Simulation summary

PBE predicts that monoclinic tungsten diphosphide (under uniaxial strain of +3% in the [001] direction) has a density of states within about 0.2 eV of the Fermi level of 0.259 states/eV per atom, an energy relative to the unstrained cell of 11.77 meV/atom and a uniaxial stress, positive in tension of 8.549 GPa.
r²SCAN predicts that ordered Sc0.25Ga0.25Al0.5N (P3m1) (P3m1 atomic arrangement with 40% mixed pairs) has a calculated band gap of 3.37 eV.
SevenNet-l3i5 (machine-learned potential) predicts that ordered GeZr0.5Ti0.5O3 (P4mm) has a volume of 14.2 Å³/atom.
HSE06 gives TlAlSb2 (P-4m2) a calculated smallest direct gap of 0.158 eV.
PBEsol gives zinc germanium nitride (R-3m) (under biaxial strain of +1.5% in the (10-10) plane) a strain normal to the (10-10) plane of -0.825 %.
PBE predicts that zinc-blende cadmium sulfide (under uniaxial strain of +0.75% in the [111] direction) has a calculated smallest direct gap of 1.017 eV. When unstrained CdS (sphalerite, F-43m) is measured, the band gap is 2.42 eV (298 K).
PBE predicts that Ta3SbSe10 (P4mm) has a formation energy of -0.14 eV/atom.
SevenNet-l3i5 (machine-learned potential) gives Hg4S3Te (I-42m) (Fmm2 order) a highest zone-centre vibration of the computed cell of 243.8 cm⁻¹ and an energy relative to the P-4m2 order of 2.407 meV/atom.
PBEsol predicts that Fe3Pt4Ni5 (Pmmm) has a longest distance from Pt to its first shell of neighbours of 2.687 Å.
PBE predicts that CsMoH3 (Pm-3m) (remark: doubtful) has a volume of 15.5 Å³/atom.
r²SCAN gives ordered Hf0.5Zr0.5O2 (Pc) (under biaxial strain of +1% in the (010) plane) a static dielectric constant of 19.3. In the lab, Hf0.5Zr0.5O2 (ferroelectric orthorhombic, Pca21) shows a static permittivity of 40 (film, 10 nm, C-V measurement).
PBE predicts that RbKBrI (P4/mmm) has an elastic constant C13 of 3.83 GPa, an elastic constant C33 of 23.98 GPa, an elastic constant C44 of 3.76 GPa, a Poisson's ratio (Hill average) of 0.274, a longitudinal speed of sound in a polycrystal of 2.495 km/s and a transverse speed of sound in a polycrystal of 1.393 km/s.
PBEsol gives ferroelectric orthorhombic zirconia a static dielectric constant of 25.9. Experimentally, ZrO2 (phase not stated) has a static permittivity of 25 (approximate value).
WC gives ordered PdGe0.5Si0.5 (Pmn21) (under uniaxial strain of +3% in the [010] direction) a density of states within about 0.2 eV of the Fermi level of 0.253 states/eV per atom.
PBE+SOC predicts that NbV (Pm-3m) (remark: doubtful) has a magnetic moment of 0.00 μB/atom.
PBEsol predicts that ordered Ta0.5Nb0.5As0.25P0.75 (Pmm2) (under uniaxial strain of -2.4% in the [100] direction) has a volume of 15.8 Å³/atom.
PBE gives fcc iron (Fm-3m) (remark: doubtful) an elastic constant C11 of 335.2 GPa, an elastic constant C12 of 150.0 GPa, a Poisson's ratio (Hill average) of 0.229 and a longitudinal speed of sound in a polycrystal of 6.779 km/s. Measurements on it find a C11 of 154 GPa (fcc, 1428 K) and a C12 of 122 GPa (fcc, 1428 K). Measurements on Fe (Im-3m) find a longitudinal speed of sound of 6.064 km/s (298 K). Measurements on Fe (α, bcc, Im-3m) find a Poisson's ratio of 0.28.
PBE gives Sc3TaO7 (C2221) (+2% (001) biaxial strain, out-of-plane dimension fixed) a mean distance to the nearest neighbour of 2.036 Å, a shortest distance from Ta to its first shell of neighbours of 1.913 Å and a longest distance from Ta to its first shell of neighbours of 2.076 Å.
HSE06@PBE gives ordered Al0.5Ga0.5N (P4/mmm) (+1% axial strain along [110] at fixed cross-section) a calculated smallest direct gap of 3.260 eV.
LDA gives ordered Ge0.25Si0.75 (P2/m) (under uniaxial strain of -0.5% in the [100] direction) (remark: doubtful: the gap is so narrow that the bands may be crossed or inverted) a calculated band gap of 0.13 eV.
PBE gives δ′-niobium nitride a density of 8.188 g/cm³, a mean distance to the nearest neighbour of 2.234 Å, a lattice constant a of 2.925 Å, a lattice constant c of 5.850 Å and a shortest distance from Nb to another atom of 2.234 Å. In the lab, it shows a = 2.97, c = 5.55 Å (δ'). In the lab, NbN (δ, cubic, Fm-3m) shows a density of 8.3 g/cm³.
GFN1-xTB (tight binding) predicts that R8 germanium (R-3) (+2.4% (0001) biaxial strain, out-of-plane dimension fixed) has an energy relative to the unstrained cell of 11.15 meV/atom and a mean in-plane stress, positive in tension of 3.087 GPa.
PBE+D3(BJ) predicts that W3NbS4Se4 (P-6m2) has a volume of 18.9 Å³/atom.
PBE gives strontium chromium rhenium oxide (Fm-3m) (remark: doubtful) a density of states within about 0.2 eV of the Fermi level of 0.252 states/eV per atom, a spin polarisation near the Fermi level of -99.98 % and a largest spin moment on one atom of 2.003 μB.
PBE predicts that Cs2PbF6 (Fm-3m) (under 0.5 GPa pressure) has a calculated smallest direct gap of 3.936 eV.
PBE predicts that CaZrNi6Si4 (P6/mmm) (constrained to the CaZrRh6Si4 lattice) has a mean distance to the nearest neighbour of 2.538 Å and a mean distance from the Ni site to its 8 nearest neighbours of 2.586 Å.
HSE06@PBE gives In3GaO6 (R3) a calculated band gap of 2.64 eV.
PBE gives an isolated sheet of Hf3S4Se2 (uniaxial ΔL/L0 = +0.5% along the in-plane direction orthogonal to a shortest lattice vector) (remark: doubtful) an electron effective mass of 0.41 m_e.
GW (G₀W₀@PBE) predicts that ordered Zr0.5Ti0.5O2 (I-4m2) (under biaxial strain of +1% in the (001) plane) has a calculated band gap of 3.63 eV. When unstrained Zr0.5Ti0.5O2 (alloy, Pbcn) is measured, the band gap is 3.65 eV (diffuse reflectance at room temperature).
PET-OMat-S (machine-learned potential) predicts that Fe2CoPd (P4/mmm) (under biaxial strain of -3.6% in the (001) plane) has a volume of 12.4 Å³/atom.
GFN1-xTB (tight binding) gives zinc-blende boron phosphide (under uniaxial strain of -3% in the [111] direction) a volume of 11.7 Å³/atom. In experiments on unstrained BP (F-43m), the volume is 11.68 Å³/atom (diffraction).
r²SCAN predicts that Pb2Se2VO8Cl (P21) has a shortest distance from O to its first shell of neighbours of 1.636 Å and a longest distance from O to its first shell of neighbours of 1.972 Å.